{"compound": "ZnPbO3", "space_group": "R3c", "system": "on the lattice of ZnMoO3", "method": "DFT-HSE06", "calculated band gap [eV]": 1.36}
{"compound": "UO2Br", "space_group": "Cmcm", "method": "MACE-MPA-0+D3(BJ) (machine-learned potential)", "volume [Å³ per atom]": 20.7, "observed": "volume = 20.63 Å³/atom (diffraction)"}
{"compound": "HfTi2S6", "space_group": "P-31m", "method": "r²SCAN+D3(BJ)", "calculated smallest direct gap [eV]": 1.002}
{"compound": "MoNb11", "space_group": "Immm, orthorhombic", "method": "DFT-HSE06", "density of states within about 0.4 eV of the Fermi level [states/eV per atom]": 1.024}
{"compound": "RbKZrCl6", "space_group": "I-4", "method": "DFT-HSE06", "remark": "doubtful", "hole mass (harmonic mean over directions) [m_e]": 2.533}
{"compound": "PdPt3Si4", "space_group": "P-1, triclinic", "system": "-1.5% [100] uniaxial strain", "method": "vdW-DF3-opt1", "density of states within about 0.4 eV of the Fermi level [states/eV per atom]": 0.253}
{"compound": "Cu4Ti3", "space_group": "I4/mmm, tetragonal", "system": "(001) plane strained biaxially by +2.4%, remaining dimensions unchanged", "method": "DFT-PBEsol", "net magnetic moment [μB per atom]": 0.05}
{"compound": "NiTiY", "space_group": "Pnma, orthorhombic", "system": "using the ScTiNi cell parameters", "method": "DFT-r2SCAN", "calculated band gap [eV]": 0.00}